| Formula | Symmetry | experiment | Theory | Result |
|---|---|---|---|---|
| Y$_{23}$CuAl$_8$O$_{48}$ | Pm | - | r²SCAN | calculated energy band gap 1.35 eV |
| skippenite (Bi$_2$TeSe$_2$) | - | volume 29.43 Å³/atom (diffraction) | r2SCAN+rVV10 | volume per atom 30.9 Å3/atom |